[SevenNet-l3i5 (machine-learned potential)] rock-salt InN (Fm-3m): longitudinal wave velocity of the polycrystalline aggregate = 5.716 km s⁻¹, transverse acoustic velocity v_T in polycrystalline form = 3.218 km s⁻¹, θ_D^el = 452.5 K; vs expt.: InN (P63mc): Debye temperature = 660 K (calorimetric, fit over narrow temperature range, heat capacity Debye fit)
[SevenNet-0+D3(BJ) (machine-learned potential)] cubic perovskite lithium barium fluoride: longitudinal wave velocity of the polycrystalline aggregate = 4.806 km s⁻¹, transverse acoustic velocity v_T in polycrystalline form = 2.735 km s⁻¹, θ_D^el = 385.1 K; vs expt.: longitudinal speed of sound = 5.082 km/s (cubic, 293 K, Hill average of single-crystal elastic constants, ultrasonic pulse), transverse speed of sound = 2.956 km/s (single crystal, 293 K, Hill average of single-crystal constants, ultrasonic pulse), Debye temperature = 417.9 K (single crystal, 293 K, from elastic constants, from Hill average velocities, ultrasonic pulse)
[DFT (r2SCAN)] rocksalt tin telluride (Fm-3m, No. 225): longitudinal wave velocity of the polycrystalline aggregate = 3.654 km s⁻¹, transverse acoustic velocity v_T in polycrystalline form = 2.188 km s⁻¹, θ_D^el = 226.7 K; vs expt.: longitudinal speed of sound = 3005 m/s, transverse speed of sound = 1838 m/s, Debye temperature = 132 K (cubic)
[DFT-PBE] calcium metavanadate (Fm-3m, No. 225): longitudinal wave velocity of the polycrystalline aggregate = 9.336 km s⁻¹, transverse acoustic velocity v_T in polycrystalline form = 5.302 km s⁻¹, θ_D^el = 773.3 K
[DFT-PBE] cubic perovskite ScRh3B: longitudinal wave velocity of the polycrystalline aggregate = 6.168 km s⁻¹, transverse acoustic velocity v_T in polycrystalline form = 3.375 km s⁻¹, θ_D^el = 465.1 K
[DFT (r2SCAN)] AuCu3-type ThSn3 (Pm-3m, No. 221): longitudinal wave velocity of the polycrystalline aggregate = 3.536 km s⁻¹, transverse acoustic velocity v_T in polycrystalline form = 1.823 km s⁻¹, θ_D^el = 203.3 K
[PET-OMat-S (machine-learned potential)] cubic perovskite CsCaCl3 (Pm-3m): longitudinal wave velocity of the polycrystalline aggregate = 3.835 km s⁻¹, transverse acoustic velocity v_T in polycrystalline form = 2.168 km s⁻¹, θ_D^el = 224.5 K
[DFT (LDA)] BaTaO3 (Pm-3m, No. 221): longitudinal wave velocity of the polycrystalline aggregate = 6.196 km s⁻¹, transverse acoustic velocity v_T in polycrystalline form = 3.397 km s⁻¹, θ_D^el = 476.5 K
[DFT-PBEsol] B4P2AsSb (Cm, No. 8): longitudinal wave velocity of the polycrystalline aggregate = 8.158 km s⁻¹, transverse acoustic velocity v_T in polycrystalline form = 5.206 km s⁻¹, θ_D^el = 715.1 K
[DFT (LDA)] face-centered cubic copper (remark: doubtful): longitudinal wave velocity of the polycrystalline aggregate = 5.429 km s⁻¹, transverse acoustic velocity v_T in polycrystalline form = 2.595 km s⁻¹, θ_D^el = 392.2 K; vs expt.: longitudinal speed of sound = 4.6 km/s (plate (bulk) velocity), transverse speed of sound = 2.325 km/s (polycrystal, 295 K), Debye temperature = 310 K (fcc, 298 K)
[MACE-MPA-0 (machine-learned potential)] cubic Pt3Al: longitudinal wave velocity of the polycrystalline aggregate = 4.551 km s⁻¹, transverse acoustic velocity v_T in polycrystalline form = 2.265 km s⁻¹, θ_D^el = 306.2 K
[PET-OMat-S (machine-learned potential)] Ba2FeTeO6 (Fm-3m): longitudinal wave velocity of the polycrystalline aggregate = 4.901 km s⁻¹, transverse acoustic velocity v_T in polycrystalline form = 2.269 km s⁻¹, θ_D^el = 313.9 K
[MACE-MPA-0 (machine-learned potential)] ordered InP0.5As0.5 (Ima2, No. 46): longitudinal wave velocity of the polycrystalline aggregate = 4.332 km s⁻¹, transverse acoustic velocity v_T in polycrystalline form = 2.212 km s⁻¹, θ_D^el = 242.7 K
[PET-OMat-S (machine-learned potential)] galena (PbS) (Fm-3m): longitudinal wave velocity of the polycrystalline aggregate = 3.386 km s⁻¹, transverse acoustic velocity v_T in polycrystalline form = 1.896 km s⁻¹, θ_D^el = 209.3 K; vs expt.: longitudinal speed of sound = 4080 m/s (cubic, 298 K), transverse speed of sound = 1.9 km/s (300 K, ultrasonic pulse-echo), Debye temperature = 227 K (cubic, single crystal)
[PET-OMat-S (machine-learned potential)] B1 yttrium bismuthide: longitudinal wave velocity of the polycrystalline aggregate = 3.330 km s⁻¹, transverse acoustic velocity v_T in polycrystalline form = 1.838 km s⁻¹, θ_D^el = 192.4 K
[r2SCAN+rVV10] tiemannite (mercury selenide): longitudinal wave velocity of the polycrystalline aggregate = 2.962 km s⁻¹, transverse acoustic velocity v_T in polycrystalline form = 1.252 km s⁻¹, θ_D^el = 137.2 K; vs expt.: Debye temperature = 151 K
[PET-OMat-S (machine-learned potential)] Pd3Cd7 (Im-3m, No. 229): longitudinal wave velocity of the polycrystalline aggregate = 2.871 km s⁻¹, transverse acoustic velocity v_T in polycrystalline form = 0.852 km s⁻¹, θ_D^el = 103.4 K
[EAM (force field)] NiMo (Pm-3m, No. 221) (remark: doubtful: the cell is unstable against strain in DFT): longitudinal wave velocity of the polycrystalline aggregate = 5.645 km s⁻¹, transverse acoustic velocity v_T in polycrystalline form = 2.999 km s⁻¹, θ_D^el = 416.4 K
[PET-OMAD-S (machine-learned potential)] RuCoGa2 (Fm-3m, No. 225): longitudinal wave velocity of the polycrystalline aggregate = 5.580 km s⁻¹, transverse acoustic velocity v_T in polycrystalline form = 2.911 km s⁻¹, θ_D^el = 418.4 K
[DFT-PBE] cubic hafnium oxide: longitudinal wave velocity of the polycrystalline aggregate = 6.181 km s⁻¹, transverse acoustic velocity v_T in polycrystalline form = 3.269 km s⁻¹, θ_D^el = 488.8 K; vs expt.: HfO2 (P21/c): Debye temperature = 484 K (polycrystal, from elastic constants, from sonic-resonance elastic moduli)
[DFT-PBEsol] NaIn3 (Pm-3m, No. 221): longitudinal wave velocity of the polycrystalline aggregate = 2.978 km s⁻¹, transverse acoustic velocity v_T in polycrystalline form = 1.524 km s⁻¹, θ_D^el = 175.2 K
[MACE-MPA-0 (machine-learned potential)] ordered Ba0.5Sr0.5RuO3 (Fm-3m, No. 225): longitudinal wave velocity of the polycrystalline aggregate = 6.075 km s⁻¹, transverse acoustic velocity v_T in polycrystalline form = 3.023 km s⁻¹, θ_D^el = 429.3 K
[PET-OMat-S (machine-learned potential)] fcc titanium: longitudinal wave velocity of the polycrystalline aggregate = 5.307 km s⁻¹, transverse acoustic velocity v_T in polycrystalline form = 2.707 km s⁻¹, θ_D^el = 349.6 K; vs expt.: Ti (P63/mmc): longitudinal speed of sound = 5.99 km/s (298 K), transverse speed of sound = 3.125 km/s (polycrystal, 295 K), Debye temperature = 430 K (approximate)
[PW91] wurtzite AlN (P63mc): longitudinal wave velocity of the polycrystalline aggregate = 10.58 km s⁻¹, transverse acoustic velocity v_T in polycrystalline form = 6.183 km s⁻¹, θ_D^el = 928.7 K; vs expt.: longitudinal speed of sound = 10570 m/s, transverse speed of sound = 6360 m/s, or 6.36 km/s, Debye temperature = 1150 K (298 K)